Simulation summary

According to vdW-DF-C09, Ge1 Mg2 O2 Se2 (Cm) (-4.5% uniaxial strain along [010]) (remark: doubtful) has an orientationally averaged effective hole mass (harmonic average) of 1.321 m_e. According to PBE, Hf2 O10 Zr3 (R-3m) (-3% uniaxial strain along [0001]) has an orientationally averaged effective hole mass (harmonic average) of 0.719 m_e, a strain-induced change in total energy of 5.909 meV per atom and a uniaxial stress (tension positive) of -5.587 GPa. According to MACE-MPA-0 (machine-learned potential), Al3 Cd2 In1 O8 (Cm) (+1.5% biaxial strain in the (001) plane) has a strain-induced change in total energy of 3.606 meV per atom and a mean in-plane stress (negative in compression) of 3.246 GPa. According to SevenNet-l3i5+D3(BJ) (machine-learned potential), C1 Ga2 S1 (R3m) has a formation energy per atom of -0.14 eV atom⁻¹. At the optB88-vdW level, scheelite SrWO4 (I41/a) (+3.6% uniaxial strain along [001], other dimensions held) shows a CBM effective mass of 2.76 m_e. According to PET-OMat-S (machine-learned potential), Fe1 Mn1 Ta2 (P4/mmm) (remark: without LO-TO splitting) has a highest-frequency Γ mode without LO–TO splitting of 254 cm^-1. According to HSE06@PBE, Al3 Ga2 In3 N8 (Pm) has a calculated direct gap Eg,dir of 2.269 eV. Measurements on Lu1 O4 Ta1 (P2/c) at ambient pressure find a volume of 11.92 Å³/atom (diffraction). At the MACE-MPA-0 (machine-learned potential) level, Lu1 O4 Ta1 (Cmc21) (at 10 GPa) shows an atomic volume of 12.3 Å^3/atom. According to PBEsol, As1 Cd2 Cl1 (P3m1) (+2% uniaxial strain along [0001]) has a strain averaged over the two transverse directions of -0.317 %. At the PBEsol level, Cu2 Li2 S4 W1 (I-42m) (remark: doubtful: it includes the strain energy of another functional's geometry) shows a formation energy per atom of -0.45 eV atom⁻¹. According to PBEsol, Cd1 Cu3 Mg2 Sb4 (P-42m) has a mean density of states in a window of roughly ±0.2 eV centred on EF of 0.402 states/eV per atom. At the PBEsol+D3(BJ) level, Mg3Cd3SeTe5 (P3m1) shows a CBM effective mass of 0.11 m_e. At the r2SCAN level, Hf1 Si2 (P6/mmm) shows a formation energy per atom of -0.13 eV atom⁻¹. In the lab, unstrained Cu1 Hf1 Na1 Se3 (P21/m) shows a band gap of 1.3 eV (powder, diffuse reflectance). At the PBEsol level, Cu1 Hf1 Na1 Se3 (Pnma) (+2.4% uniaxial strain along [001]) shows a calculated band gap Eg of 0.31 eV. According to LDA, CsTiBr3 (P63/mmc) (+3% biaxial strain in the (0001) plane) (remark: doubtful: the k-mesh, or the interpolation on it, may be too coarse) has a maximum local spin moment of 0.817 μ_B. According to r2SCAN, Cr1 K1 O3 Rb2 (P21/c) has a net spin moment of 0.00 μB/atom. At the r2SCAN level, Bi1 O6 Sb1 Sr1 (P312) (at 20 GPa) shows a CBM effective mass of 0.44 m_e. According to PBE, Al3 Ir2 Rh1 (P4/mmm) has a (ρλ)_c of 24.53 10⁻¹⁶ Ω m², a νH of 0.289, a longitudinal sound velocity vl (polycrystalline) of 5.606 km s⁻¹, a vt (polycrystal) of 3.056 km s⁻¹ and a Debye temperature from elastic wave velocities of 424.7 K. At the PET-OMat-S (machine-learned potential) level, Al4 As1 P1 Sb2 (P1) shows an arithmetic mean of the Voigt and Reuss shear moduli of 34.83 GPa, a Hill-averaged Young's modulus of 87.42 GPa, a highest Γ-point phonon frequency of the simulation cell of 388.8 cm^-1, a ΔE relative to the Pm ordered structure (46% unlike pairs) of 4.799 meV per atom, a νH of 0.255 and a Vickers hardness (empirical model) of 5.259 GPa. At the LDA level, Nb1 Se4 W1 (P-3m1) shows a mean density of states in a window of roughly ±0.4 eV centred on EF of 0.386 states/eV per atom. According to r2SCAN, Ge3 S1 Se4 Sn2 (Cm) has an atomic volume of 24.9 Å^3/atom. At the GW (G0W0@PBE) level, CaC2-type BaC2 shows a calculated band gap Eg of 3.27 eV. At the r2SCAN level, Mo1 N2 Ti1 (P-6) (-1% uniaxial strain along [11-20]) shows a strain-induced change in total energy of 1.169 meV per atom and a uniaxial stress (tension positive) of -3.546 GPa. At the PBE level, Nb2AlC MAX phase (P63/mmc) (at 12 GPa) shows an atomic volume of 13.8 Å^3/atom. At the PET-OMat-S (machine-learned potential) level, C7 Si6 Sn1 (R3m) (+1.5% uniaxial strain along [1-100]) shows a strain-induced change in total energy of 3.040 meV per atom and a uniaxial stress (tension positive) of 5.696 GPa. According to PBE, Bi1 Fe2 O6 Ti1 (R3) (+3.38% shear strain between [11-20] and [0001]) (remark: not the ground state) has a mean density of states in a window of roughly ±0.2 eV centred on EF of 0.550 states/eV per atom, a spin polarization ratio near the Fermi energy of -99.98 %, a maximum local spin moment of 3.816 μ_B, a strain-induced change in total energy of 1.525 meV per atom and a shear component of the stress tensor of 1.233 GPa. At the LDA level, Cu5 Ni1 (C2/m) (-2% biaxial strain in the (001) plane) shows an atomic volume of 10.5 Å^3/atom. According to PBEsol, Al2 In1 N5 Sc2 (I4/mmm) (+1% uniaxial strain along [001]) has a cell length a of 3.106 angstrom, a unit-cell edge length c of 21.89 angstrom, a calculated density of 5.169 g/cm3, a mean nearest-neighbour (NN) spacing of 2.043 angstrom, a d_min(Al–first shell) of 1.931 angstrom and a maximum distance from Al to its first-shell neighbors of 2.197 angstrom. At the PBEsol level, GaAl7As8 (C2/m) (-0.75% uniaxial strain along [100]) shows a mean density of states in a window of roughly ±0.4 eV centred on EF of 0.240 states/eV per atom, a strain-induced change in total energy of 0.428 meV per atom and a uniaxial stress (tension positive) of -1.080 GPa. At the PBE level, Ho2O2Te (P-3m1) shows a net spin moment of 1.53 μB/atom. According to r2SCAN, Ga1 In1 N2 (P3m1) has a formation energy per atom of -0.28 eV atom⁻¹. According to PBEsol, B1 N4 Sc1 Y2 (Cm) has an atomic volume of 15.4 Å^3/atom.